[LDA] trigonal ScInAlAs₃ (space group P3m1): electronic density of states near the Fermi level (within about 0.4 eV) = 0.313 states/eV per atom
[PBE] cubic Li₂CdPd (space group Fm3̄m): electronic density of states near the Fermi level (within about 0.4 eV) = 0.317 states/eV per atom
[HSE06@PBE] orthorhombic Li₂GeO₃(100) (space group Cmc2₁), t_film = 9.6 Å: calculated Eg^dir = 5.608 eV; vs observed: bulk Li2GeO3 (Cmc21): optical gap 6.0 eV
[r2SCAN] tetragonal PdPb₂(101) (space group I4/mcm), t_film = 9.1 Å (remark: doubtful: it includes the strain energy of another functional's geometry): surface energy = 0.56 J/m2